Rb$_{2}$HfI$_{6}$ [R$\bar{3}$, no. 148] by r2SCAN+D3(BJ) → atomic volume 42.3 Å³/atom
Mg$_{2}$Hg$_{2}$ZnTe$_{5}$ [R3m, no. 160] by BLYP+D3 → electron band mass 0.06 m_0
ordered SnS$_{1.75}$Te$_{0.25}$ [Pm, no. 6] by r2SCAN+D3(BJ) → average distance from the Sn site to the atoms in its nearest-neighbour shell 2.597 Å
2H-GaP, under biaxial strain of +1.5% in the (11$\bar{2}$0) plane by PBEsol → minimum optical phonon frequency ω$_{min}$ at the Γ point (imaginary modes negative) 76.54 cm-1, κ$_{l}$,avg (300 K) 93.15 W m⁻¹ K⁻¹, lattice thermal conductivity perpendicular to the c axis at 300 K 95.42 W m⁻¹ K⁻¹, lattice thermal conductivity κ$_{L}$ along c at 300 K 88.61 W m⁻¹ K⁻¹, direction-averaged lattice contribution to the thermal conductivity at 300 K with every element isotopically pure 101.9 W m⁻¹ K⁻¹ [experimental value: unstrained GaP (F-43m): thermal conductivity 110 W/(m K) (300 K), thermal conductivity 100 W/(m K) (300 K); unstrained GaP (zincblende, F-43m): thermal conductivity 77 W/(m K) (298 K)]